First-principles data

| Crystal | Space group | Case | Theory | Remark | Formation energy [eV/atom] | measured |
|---|---|---|---|---|---|---|
| ScTe4Y | C2/m | - | DFT (PBEsol) | - | -1.12 | - |
| Ca2Sc3Se6 | C2/m | - | r2SCAN meta-GGA | - | -2.10 | - |
| carbon dioxide (CO2) | Pbcn | - | mBEEF | doubtful: it includes the strain energy of another functional's geometry | -1.42 | - |
| Br4Cl2K2Se | I4/m | - | HSE06 hybrid DFT | - | -1.02 | - |
| AgH6RbSi | P312 | - | SevenNet-0+D3(BJ) (machine-learned potential) | - | -0.06 | - |
| Ga3O14SbSi2Sr3 | P321 | - | WC | doubtful: it includes the strain energy of another functional's geometry | -2.48 | - |
| MnSe4Ti | C2/m | - | SevenNet-0 (machine-learned potential) | doubtful: it includes the strain energy of another functional's geometry | -0.71 | - |
| Cd2Hg2S3Se3Zn2 | P1 | P1 order with 50% unlike pairs | r2SCAN meta-GGA | - | -0.61 | - |
| K2Li4Ac2BiSb3 | Cm | - | r2SCAN meta-GGA | - | -0.96 | - |
| AtBr3Si | Pmn21 | - | PET-MAD-S 1.6+D3(BJ) (machine-learned potential) | - | -0.92 | - |
| Ge5Rh10Ti | Pm | - | r2SCAN meta-GGA | - | -0.57 | - |
| BaCu2Ni | R-3m | - | DFT (PBEsol) | - | 0.01 | - |
| As4N3O6Rb | P6/mmm | - | SOGGA | doubtful: it includes the strain energy of another functional's geometry | -0.96 | - |
| Co3NbTe4 | P-43m | - | DFT (PBEsol) | doubtful | 0.02 | - |
| SrMgSn2Se4 | Cmmm | - | r²SCAN-L | - | -1.08 | - |
| Hf3Se2Te4 | P-3m1 | - | r²SCAN+D3(BJ) | - | -1.16 | - |
| Hf2OZr2 | P4/mmm | - | DFT-LDA | - | -1.32 | - |
| ScTl3C3 | P63/mmc | - | r2SCAN meta-GGA | - | 0.97 | - |
| H6MgPbSr | P3m1 | - | PET-MAD-S 1.6 (machine-learned potential) | - | -0.10 | - |
| Mg2O3Pb | Immm | - | r2SCAN meta-GGA | - | -2.28 | - |
| bismuth monotelluride (BiTe) | Fm-3m | - | DFT (PBEsol) | - | -0.07 | BiTe (P-3m1): formation enthalpy -34 kJ/mol, or -0.1762 eV/atom (298 K, EMF of concentration cells) |
| Pd2Sn3U | P6/mmm | - | PET-OMat-S (machine-learned potential) | not the ground state | -0.14 | - |
| Ge2InLa6 | P-62m | - | r²SCAN+SOC | - | -0.65 | - |
| PbHgTe2 | Amm2 | - | PET-OMAD-S (machine-learned potential) | doubtful: it includes the strain energy of another functional's geometry | -0.11 | - |